{"compound": "Ga₂In₃P₃Sb₂", "space_group": "Cm", "method": "PBEsol", "formation energy [eV/atom]": -0.2}
{"compound": "Sb₆Sc₅Zr", "space_group": "C2/m", "method": "r2SCAN", "formation energy [eV/atom]": -1.1}
{"compound": "AgAl₅Co₂Cu₂", "space_group": "Cm", "method": "PBEsol", "formation energy [eV/atom]": -0.3}
{"compound": "Y6BS5", "space_group": "C2/m", "method": "SevenNet-l3i5 (machine-learned potential)", "formation energy [eV/atom]": -1.8}
{"compound": "PbSnTe₂", "space_group": "R-3m", "method": "PET-OMat-S (machine-learned potential)", "formation energy [eV/atom]": -0.4}
{"compound": "ScTi2Sb", "space_group": "Cmcm", "method": "r2SCAN", "formation energy [eV/atom]": -0.6}
{"compound": "Bi₃C₂Sc₆", "space_group": "I4/mmm", "method": "PBEsol", "formation energy [eV/atom]": -0.7}
{"compound": "GdGa2", "space_group": "P6/mmm", "method": "r2SCAN", "formation energy [eV/atom]": -0.7, "lab value": "formation enthalpy -218.4 kJ/mol, or -0.7545 eV/atom (high-temperature direct synthesis calorimetry)"}
{"compound": "B₂Fe₃Ni", "space_group": "Fmm2", "method": "r2SCAN+rVV10", "remark": "doubtful: it includes the strain energy of another functional's geometry", "formation energy [eV/atom]": -0.2}
{"compound": "IrMn₃Ti₄", "space_group": "Pmmm", "method": "r2SCAN", "remark": "doubtful", "formation energy [eV/atom]": -0.4}
{"compound": "Au₃InN₄Sr₄", "space_group": "I4mm", "method": "PBEsol", "formation energy [eV/atom]": -0.3}
{"compound": "As₂SSb₂Sc₅", "space_group": "Imm2", "method": "r2SCAN", "formation energy [eV/atom]": -1.5}
{"compound": "LuNaPo₂", "space_group": "R-3m", "method": "PBEsol", "formation energy [eV/atom]": -1.0}
{"compound": "CuInMg₄", "space_group": "C2/c", "method": "PBEsol", "formation energy [eV/atom]": -0.1}
{"compound": "LaHg2", "space_group": "P6/mmm", "method": "r2SCAN", "formation energy [eV/atom]": -0.6}
{"compound": "cubic scandium(III) oxide", "method": "r2SCAN", "formation energy [eV/atom]": -3.9, "lab value": "formation enthalpy -455.4 kcal/mol (298 K)"}